- LaPt₃Si₂ (space group C2/m): DFT-r2SCAN ε_2^inter(0.5 eV) 89, ε_2^inter(0.75 eV) 65, ε_2^inter(1 eV) 49, ε_2^inter(1.25 eV) 33, ε_2^inter(1.5 eV) 22, ε_2^inter(2 eV) 14
- Cs2ThCl6 (space group P-3m1): r²SCAN+rVV10 hull distance 14 meV/atom, cohesive energy (E_coh) 4.31 eV per atom, ρ 4.01 g/cc, spin-orbit-corrected formation energy per atom -2.559 eV per atom; vs measured: formation enthalpy = -2128 kJ/mol (298 K, solution calorimetry in hydrochloric acid)
- Na6UO6 (space group R-3): DFT-r2SCAN hull distance 0.0 meV/atom, cohesive energy (E_coh) 4.50 eV per atom, ρ 4.31 g/cc, spin-orbit-corrected formation energy per atom -2.296 eV per atom
- KV₃F₉ (space group Amm2): r²SCAN+U V/N 14.7 Å^3/atom
- KGdMgTe3 (space group Cmcm): r²SCAN+rVV10 minimum magnesium–tellurium bond distance d_min 2.75 angstrom, minimum gadolinium–tellurium bond distance d_min 3.12 angstrom, minimum potassium–tellurium bond distance d_min 3.54 angstrom
- Ca2LaScSe4 (space group P2/m): r²SCAN+rVV10 EFG V_zz (La) -1.41 ×10²¹ V/m², EFG asymmetry (La) 0.25, La NQCC (absolute value) 7.04 MHz, position of the highest-frequency peak in the lanthanum NQR spectrum 1.50 MHz, EFG V_zz (Sc) -0.34 ×10²¹ V/m², EFG asymmetry (Sc) 0.78
- BaPt₂GeBi (space group P2₁/m): DFT-r2SCAN N(E_F) 0.34 per eV per atom
- La₃Ni₂In₄ (space group C2/m): DFT-r2SCAN modulus of elasticity in shear 27.7 GPa, Young's modulus 72.8 GPa, Poisson's ratio 0.31, ρ 7.28 g/cc, bulk modulus (K) 63.5 GPa, universal anisotropy factor A_U 0.50
- Ba3SbP (space group Cmmm): r²SCAN+rVV10 mean Bader atomic volume of barium 33.0 Å3, mean Bader atomic volume of antimony 61.4 Å3, mean Bader atomic volume of phosphorus 46.4 Å3
- Zn₃MnSe₄ (space group I-42m): DFT-HSE06 calculated minimum direct energy gap 2.49 eV
- Nb₂Cu (space group P4/nmm): DFT-r2SCAN plasma frequency 4.95 eV, r.m.s. Fermi speed 4.69 ×10⁵ m/s, ρ_0 × λ 10.1 ×10⁻¹⁶ Ω m², smallest principal plasma frequency 4.22 eV, largest principal plasma frequency 5.27 eV, product of bulk resistivity and mean free path (ρ_0λ) along the optimal axis 8.71 ×10⁻¹⁶ Ω m²
- C₂₂H₁₀N₈PtS₈ (space group P-1): r²SCAN+rVV10 1s orbital population per H atom (occupied states) 0.7, occupied H 1s band centre relative to the VBM -6.50 eV, 3p orbital population per S atom (occupied states) 3.7, occupied S 3p band centre relative to the VBM -4.46 eV
- Ti₆IrC₄ (space group Cmcm): DFT-r2SCAN plasma frequency 2.21 eV, r.m.s. Fermi speed 2.91 ×10⁵ m/s, ρ_0 × λ 32.3 ×10⁻¹⁶ Ω m², smallest principal plasma frequency 1.85 eV, largest principal plasma frequency 2.74 eV, product of bulk resistivity and mean free path (ρ_0λ) along the optimal axis 22.3 ×10⁻¹⁶ Ω m²
- BiGaZrO5 (space group C2/c): DFT-r2SCAN electron effective mass for density of states calculations 1.9 mₑ, CB effective density of states at room temperature 6.4e+19 cm^-3, CB1–CB2 separation 1.15 eV, effective mass of holes 1.0 mₑ, density of states effective mass of holes 1.2 mₑ, effective valence band density of states (300 K) 3.4e+19 cm^-3
- C₈H₁₁Cl₂O₂PPd (space group P-1): r²SCAN+rVV10 hull distance 154 meV/atom, cohesive energy (E_coh) 4.49 eV per atom, ρ 2.07 g/cc
- InSn₂Se₃ (space group I4/mmm): r²SCAN+rVV10 mean Bader atomic volume of indium 21.7 Å3, mean Bader atomic volume of tin 23.2 Å3, mean Bader atomic volume of selenium 29.7 Å3